First-principles data

Compound	Space group	System	Functional	Remark	Computed lowest direct band-gap energy E_dir [eV]	experiment
AuK₃O	Pm-3m	-	GW (G0W0 from PBE)	-	0.885	-
B3 BeTe	-	+1% strain applied along the [111] axis	HSE06	-	4.334	unstrained BeTe (zinc blende, F-43m): smallest direct gap = 4.1 eV (300 K, optical reflection)
rock-salt NaBr	Fm-3m	-2% strain applied along the [001] axis	HSE06@PBE	-	5.348	unstrained NaBr (rock-salt, Fm-3m): band gap = 7.5 eV (approximate)
antifluorite Li2Se	Fm-3m	-	HSE06	-	4.458	-
cubic AlAs	-	uniaxially strained by +1.6% along [001], zero transverse strain	GW (G0W0 from PBE)	-	2.784	unstrained AlAs (F-43m): smallest direct gap = 3.02 eV (at room temperature)
ordered Sc₀.₅Al₀.₅N	R-3m	+1.6% biaxial strain parallel to (0001)	PBEsol	-	2.479	-
zinc-blende ZnSe	F-43m	under 1 GPa	PBEsol	-	1.299	ZnSe (zincblende, F-43m) at ambient pressure: band gap = 2.7 eV (298 K)
Zn₂MgO₃	I-4m2	-	GW (G0W0 from PBE)	-	2.968	Zn2MgO3 (alloy, P63mc): band gap = 3.99 eV (film, optical transmission)
NaN3	R-3m	+1% uniaxial strain along [11-20]	r²SCAN	doubtful: the cell may not be fully relaxed	4.890	-
antiperovskite Sr₃NSb	Pm-3m	-	GW (G0W0 from PBE)	-	0.493	optical gap = 1.15 eV (at an unstated temperature, by diffuse reflectance, on a powder)
ordered Si₀.₅Ge₀.₅	P-6m2	-	PBE0	-	1.860	-
ordered In₀.₅Sc₀.₅N	P3m1	-	r²SCAN	-	1.793	-
B2AsSb	P-4m2	+3% biaxial strain in the (100) plane, other dimensions held	MS2	-	0.960	-
zinc-blende ZnS	F-43m	+3% uniaxial strain along [001]	GW (G0W0 from PBE)	-	3.267	unstrained ZnS (sphalerite, F-43m): band gap = 3.6 eV (at Γ)
rock-salt CdS	Fm-3m	-	GW (G0W0 from PBE)	-	2.867	CdS (hexagonal, P63mc): band gap = 2.42 eV
antifluorite Rb₂Te	Fm-3m	-2% strain applied along the [001] axis	TASK	-	4.595	-